Computed values

Q: What does TASK give for V3S3SeTe2 (Cm) (on the lattice of Mo3S3SeTe2)?
A: The largest spin moment on one atom is 1.319 μB.

Q: What does DFT-r2SCAN give for AgErS2 (R-3m)?
A: The largest spin moment on one atom is 2.885 μB.

Task: estimate the DFT-HSE06 result for CaInVF6 (P312) (uniaxial [0001] strain of -2.25%, laterally clamped).
Answer: largest spin moment on one atom 1.661 μB, energy relative to the unstrained cell 0.811 meV/atom and uniaxial stress, positive in tension -0.634 GPa

Q: What does HISS give for CrSiTe3 (R-3) (+0.8% uniaxial strain along [1-100])?
A: The largest spin moment on one atom is 3.528 μB.
Experimentally, unstrained CrSiTe3 (rhombohedral van der Waals layered, R-3) has an ordered moment of 2.8 μB (single crystal, for Cr, 2 K, isothermal magnetization).

Q: What does r2SCAN+SOC give for alpha-sodium ferrite (remark: not the ground state)?
A: The largest spin moment on one atom is 4.122 μB and the largest orbital moment on one atom, in size is 0.014 μB.
Measurements on NaFeO2 (β, Pna21) find an ordered moment of 4.2 μB (for Fe, 290 K).

Q: What does DFT-PBEsol give for Eu2FeH6 (Fm-3m) ((001) in-plane biaxial strain of +1%)?
A: The largest spin moment on one atom is 6.557 μB, the energy relative to the unstrained cell is 0.714 meV/atom and the mean in-plane stress, positive in tension is 1.409 GPa.

Q: What does AM05 give for LiCeS2 (R-3m)?
A: The largest spin moment on one atom is 0.891 μB.

Q: What does LDA+U give for FeInF6 (R-3) (remark: not the ground state)?
A: The largest spin moment on one atom is 4.235 μB.

Task: estimate the PBEsol+SOC result for LaMnSbO6 (P312).
Answer: largest spin moment on one atom 2.690 μB and largest orbital moment on one atom, in size 0.023 μB

Q: What does r2SCAN+rVV10 give for VBr2 (P-3m1)?
A: The largest spin moment on one atom is 2.716 μB.

Q: What does DFT-HSE06 give for RbRhF6 (R-3m)?
A: The largest spin moment on one atom is 1.359 μB.

Q: What does DFT-r2SCAN give for Cu2MnSiS3Te (Cm) (remark: not the ground state)?
A: The largest spin moment on one atom is 4.337 μB.

Q: What does DFT-PBEsol give for Sr2Fe2OSe2F2 (I4/mmm) (12 GPa)?
A: The largest spin moment on one atom is 2.026 μB.

Q: What does DFT-HSE06 give for FeTl3 (P4_2/mnm)?
A: The largest spin moment on one atom is 3.194 μB.

Q: What does MS1 give for ScVO2Cl2 (Pmm2)?
A: The largest spin moment on one atom is 1.862 μB.

Q: What does DFT-HSE06 give for CaMnTe2O8 (C2/m)?
A: The largest spin moment on one atom is 2.729 μB.

Q: What does r2SCAN+rVV10 give for K2AuCoO4 (Pm)?
A: The largest spin moment on one atom is 1.620 μB.

Task: estimate the EV93 result for AgCr2BiBr8 (I422) (remark: not the ground state).
Answer: largest spin moment on one atom 3.704 μB

Q: What does DFT-HSE06 give for nickel gallium sulfide (NiGa2S4) (C2/m) (uniaxial [010] strain of -4.5%, laterally clamped)?
A: The largest spin moment on one atom is 1.534 μB.

Q: What does DFT-r2SCAN give for iron(III) tantalate (FeTaO4) (I-4m2) ((001)-plane biaxial strain: -3.6%, cell clamped out of plane) (remark: doubtful: the result may have an error that comes from the set-up or the analysis)?
A: The largest spin moment on one atom is 3.851 μB.
In experiments on unstrained FeTaO4 (P42/mnm), the ordered moment is 2.96 μB (for Fe, 77 K).

Q: What does DFT-r2SCAN give for Zn5NiO6 (C2/m) (sheared by +1.5% between the [100] and [010] axes)?
A: The largest spin moment on one atom is 1.659 μB, the energy relative to the unstrained cell is 0.546 meV/atom and the shear stress is 1.213 GPa.

Q: What does HISS give for NbVF6 (I4/mmm)?
A: The largest spin moment on one atom is 2.445 μB.

Task: estimate the WC result for TiCu7 (Fm-3m) (fixed TiIr7 cell) (remark: doubtful).
Answer: largest spin moment on one atom 0.587 μB

Task: estimate the PBE0 result for Ba2MnTeO6 (Fm-3m) ((001) in-plane biaxial strain of -0.75%) (remark: not the ground state).
Answer: largest spin moment on one atom 4.417 μB, energy relative to the unstrained cell 0.979 meV/atom and mean in-plane stress, positive in tension -1.533 GPa
Experiment gives unstrained Ba2MnTeO6 (Fm-3m) an ordered moment of 4.34 μB (for Mn, 2.1 K, neutron powder diffraction).

Q: What does rVV10 give for MoAlOCl4 (C2/m) (remark: doubtful)?
A: The largest spin moment on one atom is 0.088 μB.

Task: estimate the DFT-HSE06 result for NaRuF6 (R-3) ((0001) in-plane biaxial strain of +0.5%) (remark: doubtful: it relaxed to a cell whose proportions differ from the given one's by over 8%).
Answer: largest spin moment on one atom 1.894 μB, energy relative to the unstrained cell 0.014 meV/atom and mean in-plane stress, positive in tension 0.041 GPa

Task: estimate the DFT-r2SCAN result for NiC2N2SeS (Cm) (+3% [010] uniaxial strain).
Answer: largest spin moment on one atom 1.469 μB

Task: estimate the MS1 result for Mg2VO3 (C2/m).
Answer: largest spin moment on one atom 2.509 μB

Task: estimate the LDA+SOC result for PbIrF6 (R-3).
Answer: largest spin moment on one atom 0.254 μB and largest orbital moment on one atom, in size 0.476 μB

Q: What does DFT (LDA) give for ZrVI6 (P-31m) (4 GPa) (remark: not the ground state)?
A: The largest spin moment on one atom is 1.944 μB.

Q: What does PBEsol+SOC give for KErS2 (R-3m) (remark: not the ground state)?
A: The largest spin moment on one atom is 2.606 μB and the largest orbital moment on one atom, in size is 3.164 μB.

Q: What does DFT-HSE06 give for SrRuTeO6 (P312)?
A: The largest spin moment on one atom is 1.338 μB.